First-principles data

Crystal	Symmetry	System	Theory	Remark	Highest Γ-point phonon frequency [cm-1]	measured
CsCl-type CoGa	-	-4.5% biaxial strain in the (001) plane, other dimensions held	DFT (PBEsol)	doubtful: differences from other cells or methods may come from unequal k-meshes, smearings or other settings; without LO-TO splitting	304	-
AlN	-	-	r2SCAN+D3(BJ)	without LO-TO splitting	747	AlN (F-43m): highest zone-centre phonon 646 cm⁻¹ (film, infrared spectroscopic ellipsometry)
B2 ScRu	Pm-3m	-	r2SCAN meta-GGA	without LO-TO splitting	217	-
Cd2Zn2Se3Te	Pmm2	+1.2% shear strain between [001] and [010]	DFT (PBE)	without LO-TO splitting	194	-
hexagonal Na3Bi	P63/mmc	-	optB86b-vdW	without LO-TO splitting	183	-
V2TaNbO8	C2/m	-	MACE-MPA-0 (machine-learned potential)	without LO-TO splitting	755	-
SiGe	P-6m2	-1.5% biaxial strain in the (10-10) plane, other dimensions held	DFT (PBE)	without LO-TO splitting	473	Si0.5Ge0.5 (diamond-type random alloy, Fd-3m): highest zone-centre phonon 490 cm⁻¹ (film, 300 K, Raman scattering)
Hg4S3Se	P3m1	-	SevenNet-l3i5 (machine-learned potential)	without LO-TO splitting	260	-
C	-	sheet	DFT (PBEsol)	without LO-TO splitting	1590	-
CaSrZr2O6	P4/mmm	-	DFT (PBEsol)	without LO-TO splitting	802	-
CsCl-type CoFe	-	+2% biaxial strain in the (001) plane, other dimensions held	DFT (PBE)	without LO-TO splitting	224	-
Mo3Ni	Pm-3m	-	DFT (PBEsol)	without LO-TO splitting	269	-
Al2PSb	R3m	-	DFT-LDA	without LO-TO splitting	423	-
Sr2NF	R-3m	-	DFT (PBE)	without LO-TO splitting	414	-
1T-SnSe2	P-3m1	-	revPBE+D3(BJ)	without LO-TO splitting	246	-
NaInS2	R-3m	-	DFT (PBEsol)	without LO-TO splitting	284	NaInS2 (rhombohedral layered, R-3m): highest zone-centre phonon 293 cm⁻¹ (film, 300 K, Raman)